[r²SCAN] Bi7 O18 Ta3 (space group P1): bulk elastic modulus = 83 GPa
[HSE] Bi1 Cl2 I1 (space group C2/m): computed minimum vertical gap between the valence and conduction bands = 3.41 eV
[HSE] Cs2 Te1 (space group Pnma): computed minimum vertical gap between the valence and conduction bands = 2.65 eV; vs experiment: band gap 3.2 eV (p-type)
[r²SCAN] Ca2Pt4Zn3 (space group Cmce): formation energy from the elements = -0.82 eV/atom
[r²SCAN] HfTi5C3 (space group C2/m): formation energy from the elements = -0.70 eV/atom
[the study of doping limits (r2SCAN+rVV10, against HSE06's band edges)] CsNdZnTe3 (space group Cmcm): depth of the n-type pinning level below the bottom of the conduction band = 0.24 eV, p-type doping limit relative to the valence band maximum = -0.13 eV, higher of the two doping limits, each measured into the gap from its band edge = 0.24 eV
[r²SCAN] Au2 Mg1 (space group I4/mmm): cell volume per atom = 17.5 A^3/atom
[HSE] ε-In2S3: formation energy from the elements = -0.65 eV/atom; vs experiment: In2S3 (SOL-A): formation enthalpy -85 kcal/mol (298 K)
[HSE] zinc-blende InP (space group F-43m): computed VBM–CBM gap = 1.42 eV; vs experiment: band gap 1.35 eV (sphalerite, at Γ)
[r²SCAN] Fe7 O15 Ti3 (space group Cc): computed VBM–CBM gap = 0.13 eV
[r2SCANh] Be15 S8 Sn1 Te8 (space group C2): net magnetization = 0.00 μB per atom
[r²SCAN] Si2 Ti3 (space group P4/mbm), (211) surface plane: work function = 4.02 eV
[r²SCAN] Ga2 Sc1 (space group Cmmm): net magnetization = 0.00 μB per atom
[r2SCAN+rVV10] Cl1 H2 Nd1 (space group R-3m): cell volume per atom = 16.1 A^3/atom
[r²SCAN] PbFCl-type CaBrF (space group P4/nmm): formation energy from the elements = -3.30 eV/atom
[r2SCAN+rVV10] Li2ZrTeO6 (space group R3): cell volume per atom = 10.6 A^3/atom; vs experiment: volume 10.70 Å³/atom (diffraction)
[r²SCAN] Co2 Sc1 Zr3 (space group Cmme): bulk elastic modulus = 102 GPa
[RPBE] Cu3 Ti2 (space group I4/mmm), (110) surface plane: RPBE adsorption energy of H = -0.79 eV
[r²SCAN] F36 Ta1 Y11 (space group C2): bulk elastic modulus = 131 GPa
[r²SCAN] Bi15 O64 Pt1 V16 (space group I-4m2): mass per unit volume = 6.32 g/cm^3, energy above the convex hull of competing phases = 33 meV atom⁻¹, cohesive energy = 5.14 eV/atom
[r²SCAN] Ce2 Ni2 Zn1 (space group Immm): G = 21 GPa, elastic modulus = 57 GPa
[r²SCAN] Ge1 Rh1 Ta1 (space group Pnma), (012) surface plane: work function = 4.44 eV
[r²SCAN] Cl2 Fe2 O4 Sr3 (space group I4/mmm): highest magnetic moment on any atom = 3.34 μ_B, saturation magnetisation μ_0M_s = 0.00 T, lowest energy among non-FM spin configurations, referenced to FM = -184 meV per magnetic atom; vs experiment: ordered moment 2.82 μB (for Fe)
[r2SCANh] Cd1 Ga1 P1 S1 (space group R3m): formation energy from the elements = -0.66 eV/atom